We ran HISS on a (100)-oriented orthorhombic BiMnO3 surface (11.2 Å thin film) and found that its net magnetic moment is 0.80 μB per atom. We ran GGA-PBEsol on a (100)-oriented Mn3Si surface (Pmmn) (6.1 Å thin film) (remark: doubtful) and found that its net magnetic moment is 0.14 μB per atom. When CoLa2NiO5 (P-1) is calculated with GGA-PBEsol, the net magnetic moment is 0.21 μB per atom. We ran GGA-PBEsol on InMoO4 (Cmmm) and found that its net magnetic moment is 0.17 μB per atom. When a (100)-oriented Ag2Al2Co surface (I4mm) (11.8 Å thin film) is calculated with vdW-DF2, the net magnetic moment is 0.08 μB per atom. We ran r²SCAN on the (110) surface of Ti2FeIr (Fm-3m) (6.4 Å film) (remark: doubtful) and found that its net magnetic moment is 0.18 μB per atom. When a (10-10)-oriented F6MoV surface (R-3) (7.4 Å thin film) is calculated with GGA-PBEsol, the net magnetic moment is 0.62 μB per atom. We ran GGA-PBEsol on Ag6Eu2Si6Sr (Fmmm) and found that its net magnetic moment is 0.90 μB per atom. We ran GGA-PBEsol on Al6Cr3Fe2 (Immm) and found that its net magnetic moment is 0.92 μB per atom. We ran GGA-PBEsol on Ni2Pd4Pt3 (Fmm2) and found that its net magnetic moment is 0.37 μB per atom. When AgTbTe2 (P-421m) is calculated with HSEsol (remark: not the ground state), the net magnetic moment is 1.50 μB per atom. We ran GGA-PBEsol on the (10-11) surface of SrMn2F6 (P-31m) (3.5 Å film) and found that its net magnetic moment is 1.11 μB per atom. When the (10-10) surface of NiCu (P63/mmc) (8.6 Å film) is calculated with WC (remark: doubtful: the smearing may have much effect on the result), the net magnetic moment is 0.00 μB per atom. When Heusler AlCo2Ta is calculated with GGA-PBEsol, the net magnetic moment is 0.49 μB per atom. Experiment gives it a saturation moment per atom of 0.375 μB. When a sheet of F2MnS6 (C2/m) (2-layer slab) is calculated with SOGGA (remark: not the ground state), the net magnetic moment is 0.56 μB per atom. We ran LDA+U on Er2Mg (I4/mmm) and found that its net magnetic moment is 1.51 μB per atom. We ran HSE on a (11-20)-oriented Al3Co2Ni surface (P3m1) (6.7 Å thin film) and found that its net magnetic moment is 0.62 μB per atom. We ran r²SCAN on a (110)-oriented Ni8Pt surface (I4/mmm) (10.6 Å thin film) and found that its net magnetic moment is 0.73 μB per atom. When the (0001) surface of MnFe3 (P63/mmc) (9.7 Å film) is calculated with HSE, the net magnetic moment is 3.29 μB per atom. We ran r²SCAN on a (110)-oriented HfMn2Nb surface (Fm-3m) (8.7 Å thin film) and found that its net magnetic moment is 0.60 μB per atom. When a (10-10) film of GeMn2 (thickness ≈ 14 Å) is calculated with GGA-PBEsol, the net magnetic moment is 1.51 μB per atom. When a (10-11)-oriented CoMgO3 surface (R-3) (8.1 Å thin film) is calculated with r2SCAN+rVV10, the net magnetic moment is 0.40 μB per atom. We ran GGA-PBEsol on the (100) surface of Ir5Co4 (I4/mmm) (7.8 Å film) (remark: not the ground state) and found that its net magnetic moment is 0.75 μB per atom. When a (110) film of Mg2Ni2Sc3 (roughly 11 angstroms thick, using the ordered phase's crystallographic axes) is calculated with HSE, the net magnetic moment is 0.12 μB per atom. We ran r²SCAN on a (11-20)-oriented F6KRh surface (R-3) (11.2 Å thin film) and found that its net magnetic moment is 0.25 μB per atom. When Li3MnPt4Sn4 (P-43m) is calculated with r²SCAN (remark: not the ground state), the net magnetic moment is 0.33 μB per atom. We ran r²SCAN on Co4Pt4Ni (I4/mmm) and found that its net magnetic moment is 1.12 μB per atom. We ran r²SCAN on a (110)-oriented FeZn surface (P4/mmm) (7.1 Å thin film) and found that its net magnetic moment is 1.31 μB per atom. When the (10-11) surface of FePt4 (R-3m) (7.1 Å film) is calculated with GGA-PBEsol, the net magnetic moment is 0.65 μB per atom. When the (100) surface of CuFeSb (P4/nmm) (7.7 Å film) is calculated with r²SCAN, the net magnetic moment is 0.97 μB per atom. We ran HISS on a (100)-oriented AgBaTe3V surface (P21/m) (7.8 Å thin film) and found that its net magnetic moment is 0.33 μB per atom. We ran HSE on FeCo3Ni12 (Amm2) (remark: doubtful: the run may have ended in a false, metastable or unconverged electronic or spin state) and found that its net magnetic moment is 1.16 μB per atom.